compound	symmetry	system	method	remark	result	measured
Cu2HgSnSTe2Se	Cm	-	PET-OMat-S (machine-learned potential)	without LO-TO splitting	highest-frequency Γ mode without LO–TO splitting 271 cm⁻¹	-
V4N	Cmmm, #65	-	GGA-PBEsol	doubtful: it relaxed to a cell whose proportions differ from the given one's by over 8%	bulk elastic modulus 239 GPa	-
InPS2Se2	P1, #1	-	DFT-LDA	doubtful	electron band mass 1.30 m_0	-
CdZn2S3	P3m1	+2.4% biaxial strain in the (11-20) plane	DFT-LDA	-	electron band mass 0.14 m_0	-
Al2BiSbO8	Cmmm, #65	-	GGA-PBEsol	-	electron band mass 0.19 m_0	-
Ga7NSb6	R3m, #160	-	DFT-LDA	doubtful: it includes the strain energy of another functional's geometry	E_form 0.02 eV per atom	-
K3RbBeSb2	R3m, #160	-	r2SCAN meta-GGA	doubtful	hole effective mass (harmonic mean over directions) 1.960 m_0	-
Ba2H3Br	P-3m1, #164	-	GW (G0W0 from PBE)	-	calculated smallest valence-to-conduction band gap at the same k-point 3.831 eV	-
BaTa2O6	P-31m	-	BLYP	-	elastic stiffness constant C13 52.56 GPa; elastic stiffness constant C33 92.88 GPa; elastic stiffness constant C44 29.53 GPa; Poisson's ratio νH in the Hill approximation 0.323; longitudinal wave velocity of the polycrystalline aggregate 4.628 km s⁻¹; transverse acoustic velocity vT in polycrystalline form 2.368 km s⁻¹	-
CuAl4InO8	R3m, #160	-	GGA-PBEsol	-	volume 10.0 Å3/atom	-
K3MgZnBiO6	C2, #5	-	GGA-PBEsol	-	volume 13.6 Å3/atom	-
CuAlSe2	P42/m, #84	-	r2SCANh	-	calculated smallest valence-to-conduction band gap at the same k-point 3.909 eV	CuAlSe2 (I-42d): band gap 2.61 eV (diffuse reflectance)
Y2CuAl3	Cm	-	vdW-DF3-opt2	-	volume 20.0 Å3/atom	-
In3Al4P4Sb3	R3m, #160	-	r2SCAN meta-GGA	-	density of states N(E) averaged over approximately EF ± 0.4 eV 0.086 states/eV per atom	-
Hf4ZrS6Se4	P3m1	-	rVV10	-	hole effective mass (harmonic mean over directions) 0.321 m_0	-
InGa3Sb2As2	R3m	-	GGA-PBEsol	without LO-TO splitting	highest-frequency Γ mode without LO–TO splitting 251 cm⁻¹	-